Within DFT (PBEsol), CsInSe3 (space group P21/c) is found to have a directionally averaged hole effective mass (harmonic mean) of 1.236 m_0.

Within DFT (PBEsol), A15 V3Si (space group Pm-3n) is found to have a density of 5.977 g/cm3, a nearest-neighbor distance averaged over all atoms of 2.393 Å, a cell length a of 4.650 Å and a mean V-site bond distance (CN = 14) of 2.702 Å. Experiment gives V3Si (Pm-3n) a density of 5.7 g/cm³ (A15) and a = 4.71 Å.

VAg$_3$ (space group Pm$\bar{3}$m) was studied in r2SCAN meta-GGA, where its near-Fermi-level density of states (DOS, window half-width ≈ 0.2 eV) equals 0.464 states/eV per atom, its average v$_F$ equals 3.836 10⁵ m/s, its spin polarisation of the electronic states near the Fermi level equals 19.32 % and its highest spin moment of any atom equals 2.670 μ_B.

LaYNb$_2$O$_8$ (space group P2) ((100) in-plane biaxial strain of +1.5%, no out-of-plane cell relaxation) was studied in r2SCAN meta-GGA (remark: doubtful: the result may have an error that comes from the set-up or the analysis), where its longest Nb bond length in the first coordination shell equals 2.293 Å.

Within DFT (PBE), In$_4$O$_4$SSe (space group Pmmm) ((001)-plane biaxial strain: +2%) (remark: doubtful) is found to have a near-Fermi-level density of states (DOS, window half-width ≈ 0.2 eV) of 0.030 states/eV per atom.

HfAl (space group Imma) was studied in DFT (PBEsol), where its volume equals 18.6 Å³ per atom.

ordered Mg$_{0.5}$Zn$_{0.5}$O (space group Pmc2$_1$) was studied in r2SCAN+rVV10, where its calculated energy gap equals 2.58 eV. As measured, Mg0.5Zn0.5O (alloy) has a band gap of 4.5 eV (film, metastable solid solution).

ordered Si$_{0.5}$Ge$_{0.2}$Sn$_{0.3}$ (space group R3m) ((0001)-plane biaxial strain: -1.5%) was studied in GFN1-xTB (tight binding), where its volume equals 25.0 Å³ per atom.

4H-SiC (space group P6$_3$mc) ((0001)-plane biaxial strain: +1%) was studied in DFT (PBEsol), where its ε$_s$ equals 10.7. In experiments on unstrained SiC (4H, P63mc), the static permittivity is 10.

Within DFT (PBE), ordered Ga$_{0.875}$Al$_{0.125}$Sb (space group P$\bar{4}$m2) (remark: doubtful: the gap is so narrow that the bands may be inverted) is found to have an average electron effective mass of 0.01 m_0.

ZnSe (space group P6$_3$mc) (in the unit cell of ZnS) was studied in revPBE+D3(BJ) (remark: without LO-TO splitting), where its highest optical phonon frequency at Γ equals 293 1/cm. In experiments on unstrained ZnSe (zinc blende, F-43m), the highest zone-centre phonon is 205 cm⁻¹ (powder, 300 K, Raman scattering).

MgSn$_2$ZnO$_4$ (space group P4/nmm) (under 3 GPa) was studied in PBE+D3(BJ), where its ΔV/V$_0$ equals -6.283 %.

Within DFT (PBE), ordered Hf$_{0.25}$Ti$_{0.75}$Si$_2$ (space group C222) ((001)-plane biaxial strain: -1%) is found to have a calculated energy gap of 0.00 eV.

Within DFT (PBEsol), alpha-AlF$_3$ (space group R$\bar{3}$c) ((0001) in-plane biaxial strain of +3%, no out-of-plane cell relaxation) is found to have a nearest-neighbor distance averaged over all atoms of 1.815 Å, a minimum distance from Al to its nearest neighbors of 1.815 Å and a longest Al bond length in the first coordination shell of 1.815 Å.

ScB$_5$P$_6$ (space group Amm2) was studied in rev-vdW-DF2, where its ΔH$_f$ equals 0.16 eV per atom.

TiTaCu6 (space group Pmm2) was studied in PET-OMAD-S (machine-learned potential), where its volume equals 12.7 Å³ per atom.

Within DFT (PBE), HfSnPt$_2$S$_8$ (space group C2/m) is found to have a ΔH$_f$ of -0.61 eV per atom.

Within WC, Mg$_3$Se$_2$Te (space group P3m1) ((0001) in-plane biaxial strain of +1.5%, no out-of-plane cell relaxation) is found to have an elastic strain energy of 4.023 meV/atom and a mean in-plane stress σ$_∥$ (positive = tensile) of 1.446 GPa.

CaSrNb$_2$O$_6$ (space group P4/mmm) was studied in DFT (PBE), where its ΔH$_f$ equals -2.79 eV per atom.

AgSbO$_2$ (space group C2/m) was studied in AM05, where its average electron effective mass equals 0.61 m_0.

InB$_5$AsSb$_5$ (space group Cm) was studied in PET-OMAD-S (machine-learned potential), where its lowest optical phonon frequency at Γ (imaginary shown as negative) equals 49.16 1/cm.

Within DFT-LDA, HfSSe (space group P2/m) (-3% biaxial strain in the (100) plane) is found to have a volume of 20.9 Å³ per atom.

Within DFT (PBE), Sc$_2$YN$_3$ (space group P$\bar{3}$m1) is found to have a near-Fermi-level density of states (DOS, window half-width ≈ 0.4 eV) of 0.036 states/eV per atom.

MoSnO4 (space group Cmmm) was studied in DFT (PBE), where its cell length a equals 6.757 Å, its lattice parameter b equals 6.859 Å, its unit-cell edge length c equals 3.156 Å, its density equals 6.326 g/cm3, its nearest-neighbor distance averaged over all atoms equals 2.041 Å and its minimum distance from O to its nearest neighbors equals 2.005 Å.

CoAgAl$_2$ (space group P4/mmm) was studied in r2SCAN meta-GGA, where its near-Fermi-level density of states (DOS, window half-width ≈ 0.2 eV) equals 0.235 states/eV per atom, its average v$_F$ equals 8.942 10⁵ m/s, its spin polarisation of the electronic states near the Fermi level equals 25.23 % and its highest spin moment of any atom equals 0.739 μ_B.

GeSi3C (space group R3m) (+2.4% biaxial strain in the (0001) plane) was studied in rev-vdW-DF2, where its near-Fermi-level density of states (DOS, window half-width ≈ 0.2 eV) equals 0.052 states/eV per atom, its elastic strain energy equals 11.97 meV/atom and its mean in-plane stress σ$_∥$ (positive = tensile) equals 4.603 GPa.

Within DFT (PBE), ordered W$_{0.75}$Mo$_{0.25}$S$_2$ (space group P$\bar{6}$m2) ((0001) in-plane biaxial strain of -4.5%, no out-of-plane cell relaxation) is found to have a calculated energy gap of 0.83 eV. In the lab, W0.75Mo0.25S2 (alloy, P63/mmc) shows a band gap of 2.27 eV (1 layer, 300 K, scanning tunnelling spectroscopy).

FeOCl (space group P2/c) was studied in rev-vdW-DF2, where its magnetization M equals 0.00 μ_B/atom.

AlCu (space group P4/mmm) ((110)-plane biaxial strain: -2%) was studied in DFT (PBE), where its volume equals 13.1 Å³ per atom. Measurements on unstrained AlCu (C2/m) find a volume of 14.03 Å³/atom (diffraction).

Ti4Ru2CN (space group P-3m1) was studied in DFT (PBE), where its volume equals 12.5 Å³ per atom.

Within GFN1-xTB (tight binding), Bi$_5$SbSe$_4$Te$_5$ (space group Cm) ((001)-plane biaxial strain: +1.2%) is found to have a volume of 28.4 Å³ per atom.

NiCu$_6$Al (space group R$\bar{3}$m) was studied in DFT-LDA, where its ΔH$_f$ equals -0.06 eV per atom.